Simulation summary

Within vdW-DF3-opt1, HfZrSe2Te2 in P-3m1 (biaxial ε_∥ = -0.5%, (0001) plane) is found to have a mean atomic volume of 26.7 A^3/atom. hexagonal tricobalt nitride was studied in r2SCAN (remark: doubtful), where its mean atomic volume equals 9.5 A^3/atom. Within PBEsol, RbCrSe2 in R3m is found to have a mean atomic volume of 23.9 A^3/atom. PbSi6C in P3m1 was studied in r2SCAN+SOC, where its mean atomic volume equals 19.3 A^3/atom. Measurements on Cs2Sn2O3 (Pnma) find a volume of 26.63 Å³/atom (diffraction). Within GAM, Cs2Sn2O3 in R-3m is found to have a mean atomic volume of 28.9 A^3/atom. Within LDA, Nb2MoRu in P4/mmm is found to have a mean atomic volume of 15.5 A^3/atom. Within GFN1-xTB (tight binding), Mo3S3Se2Te in Cm (biaxial ε_∥ = -1.5%, (001) plane) (remark: doubtful: it relaxed to a cell whose proportions differ from the given one's by over 8%) is found to have a mean atomic volume of 18.4 A^3/atom. CuGaGe in F-43m was studied in PET-OMat-S (machine-learned potential), where its mean atomic volume equals 16.9 A^3/atom. Within r2SCAN, Ca2Cu2Sn in Cmmm (remark: doubtful: it relaxed to a cell whose proportions differ from the given one's by over 8%) is found to have a mean atomic volume of 22.3 A^3/atom. GdNi2 in Fd-3m was studied in r2SCAN, where its mean atomic volume equals 15.2 A^3/atom. When AlAs (F-43m) is measured, the volume is 22.67 Å³/atom (diffraction). Within HSE03, wurtzite AlAs in P63mc is found to have a mean atomic volume of 22.9 A^3/atom. W3Cr in Fm-3m was studied in SevenNet-l3i5 (machine-learned potential), where its mean atomic volume equals 15.0 A^3/atom.